First-principles data

- Mg3Y3Au2Cu in P-62m, biaxial ε∥ = +1.2%, (11-20) plane: DFT-r2SCAN volume per atom 22.4 Å3/atom
- La2As in I4/mmm: DFT-r2SCAN volume per atom 28.9 Å3/atom
- PtZn8 in I4/mmm, biaxial ε∥ = +2%, (001) plane: DFT-PBEsol volume per atom 14.1 Å3/atom
- C30H18 in P21/c: HSE06+D3 volume per atom 9.4 Å3/atom; vs observed: volume = 9.30 Å³/atom (100 K, diffraction)
- NiAu3In in I4mm, at a pressure of 20 GPa: DFT-PBEsol volume per atom 14.8 Å3/atom
- Ca2LaPt2PdGa3 in Amm2, at a pressure of 9 GPa: DFT-PBEsol volume per atom 18.3 Å3/atom
- RbScGaF7 in Amm2: DFT-PBEsol volume per atom 13.4 Å3/atom
- Co6Pd5Ni in Immm: DFT-r2SCAN volume per atom 12.8 Å3/atom
- Ru2AgCu5 in P3m1, +3% uniaxial strain along [0001]: LAK volume per atom 14.0 Å3/atom
- PbSrAsBr in R3m: DFT (LDA) volume per atom 30.2 Å3/atom
- potassium tantalum oxide in Pm-3m: B3LYP volume per atom 13.0 Å3/atom; vs observed: volume = 12.69 Å³/atom (298 K, diffraction)
- Ag7Tl in Fm-3m: SCAN+rVV10 volume per atom 17.6 Å3/atom
- PtPdZnGa in P4mm: DFT-r2SCAN volume per atom 14.3 Å3/atom
- InGaSTe in Ima2, at a pressure of 6 GPa: PET-OMat-S (machine-learned potential) volume per atom 23.5 Å3/atom
- TaNO in C2/m: DFT-r2SCAN volume per atom 13.5 Å3/atom; vs observed: volume = 13.51 Å³/atom (diffraction)
- carbon diselenide in P42/mnm: r²SCAN+rVV10 volume per atom 30.4 Å3/atom
- MgTi3Ir4 in R-3m: DFT-r2SCAN volume per atom 14.9 Å3/atom
- Ni7Zn in Fm-3m: DFT-r2SCAN (remark: doubtful) volume per atom 10.8 Å3/atom
- La9Ir2Sn3 in P-3m1: PET-OMat-S (machine-learned potential) volume per atom 33.8 Å3/atom
- MnGe2SeTe2 in I4/mmm: PET-OMat-S (machine-learned potential) (remark: not the ground state) volume per atom 25.0 Å3/atom
- nickel in Fm-3m, biaxial ε∥ = +1.5%, (110) plane: OFR2 volume per atom 10.6 Å3/atom; vs observed: unstrained Ni (Fm-3m): volume = 10.94 Å³/atom (293 K, diffraction)
- germanium oxide in C2/m, +1% strain applied along the [001] axis: DFT-PBEsol volume per atom 21.5 Å3/atom; vs observed: unstrained GeO2 (P42/mnm): volume = 9.20 Å³/atom (diffraction)
- LaCoAlGa in Cmc21: vdW-DF-cx volume per atom 18.3 Å3/atom
- C9H5F3MoO3 in P1, at a pressure of 2 GPa: r²SCAN+D3(BJ) volume per atom 10.5 Å3/atom; vs observed: C9H5F3MoO3 (P1) at ambient pressure: volume = 12.06 Å³/atom (123 K, diffraction)